| Compound | Symmetry | System | Method | Remark | Result | lab value |
|---|---|---|---|---|---|---|
| Li3NbO4 | I4/mmm | +1.5% biaxial strain in the (110) plane | PBEsol | - | mean atomic volume 9.1 Å3/atom | unstrained Li3NbO4 (C2/m): volume 9.48 Å³/atom (300 K, diffraction) |
| rhombohedral Cs2HgNa2P2 | R-3m, No. 166 | - | PBEsol | doubtful | average electronic part of the relative permittivity 5.683; directionally averaged long-wavelength refractive index 2.384 | - |
| orthorhombic GeSi | Imm2, No. 44 | -2.4% biaxial strain parallel to (001) | HSE06 | - | calculated lowest direct bandgap 1.131 eV; strain energy Es 14.34 meV/atom; mean in-plane stress (negative in compression) -4.199 GPa | - |
| rhombohedral Al3AsInN3 | R3m, No. 160 | - | LDA | - | mean atomic volume 13.9 Å3/atom | - |